First-principles data

compound  space group  system  functional  remark  vacuum work function [eV]  experiment
HfSSe  -  neutral missing selenium atom (site 1 of 3) in a sheet, 27-atom cell  DFT (PBE)  doubtful  4.97  -
SrAgNiAs2  I-4m2  (100) surface plane, 4.3 Å film  DFT (PBE)  -  3.66  -
MoSn2  P6_222  (0001) surface plane, 12.3 Å film  SCAN  -  4.21  -
VAsBr  P3m1  2D sheet, 2 layers  MS2  doubtful  3.83  -
IrPd2NiGe2  P21/m  (010) surface, 3.8 Å film  DFT (PBE)  -  4.80  -
FeSe  -  arsenic substituting for selenium in a sheet, 25% As  DFT-LDA  doubtful  4.47  -
ReSTe  P6_3mc  2D sheet, 2 layers  DFT (PBE)  doubtful  2.90  -
Al2NP  R-3m  (10-10) surface plane, 4.6 Å film  PBE+D3(BJ)  -  4.83  -
C49 HfGe2  -  (001) surface plane, 3.8 Å film  DFT (PBEsol)  -  4.45  -
beta-ZrSi  -  (010) surface plane, 9.9 Å film  DFT (PBE)  -  3.27  -
TaP  P-6m2  (11-20) surface, 6.6 Å film  DFT (PBE)  -  4.22  -
PdTiMoS6  Cm  2D sheet, 2 layers  PBE+D3(BJ)  doubtful  5.63  -
HfTaSe4  -  2D sheet, under -3% of biaxial strain in its plane  RPBE  -  4.63  -
Zr2Ti2NbN5  Immm  (010) surface plane, 4.4 Å film  r2SCAN meta-GGA  -  2.61  -
HfZrCN  R3m  (11-20) surface plane, 4.9 Å film  DFT (PBEsol)  -  3.43  -
Ni2Ge  Pnma  (010) surface plane, 5.8 Å film  r2SCAN meta-GGA  -  4.83  -
NbSeTe  P6_3mc  2D sheet, 4 layers  rev-vdW-DF2  doubtful  5.26  -
B27 TiSi  -  (001) surface plane, 5.0 Å film  r2SCAN meta-GGA  -  4.33  -
MnP-type NiGe  -  (010) surface plane, 3.4 Å film  DFT-LDA  -  5.07  -
MoPBr  P6_3mc  2D sheet, 2 layers  DFT-LDA  doubtful  5.92  -
NiAl  Pmmn  (001) surface plane, 5.1 Å film  DFT (PBE)  -  3.83  NiAl (CsCl structure (B2), Pm-3m): work function = 4.81 eV ((110) face, photoemission low-energy cutoff)
WMoSi4  C2/m  (100) surface, 15.8 Å film  r2SCAN meta-GGA  -  4.61  -
NiAg3  Pm-3m  (111) surface plane, 9.2 Å film  DFT (PBEsol)  -  4.67  -
LuLaTe6  -  neutral missing tellurium atom (next to 4 La and 1 Lu) in a sheet, 32-atom cell  DFT (PBE)  doubtful  4.53  -
WMn  Cmm2  (010) surface, 4.2 Å film  DFT (PBEsol)  -  4.82  -
ordered Hf0.5Ti1.5N  Amm2  (010) surface plane, 13.9 Å film  DFT (PBEsol)  -  3.61  -
NbAs  I41md  (100) surface, 6.9 Å film  HSEsol  -  4.83  -
VS2  R-3m  2D sheet, 3 layers  r2SCAN meta-GGA  -  5.61  -
VCoSi  Pnma  (100) surface, 11.8 Å film  DFT (PBEsol)  -  4.92  -
MoPt2-type VPt2  Immm  (001) surface plane, 4.2 Å film  rev-vdW-DF2  -  5.68  -
AuIn2  P4/nmm  (100) surface plane, 8.9 Å film  DFT (PBEsol)  -  4.18  -
CaBi2  Cmcm  (001) surface plane, 6.8 Å film  DFT-LDA  -  4.20  -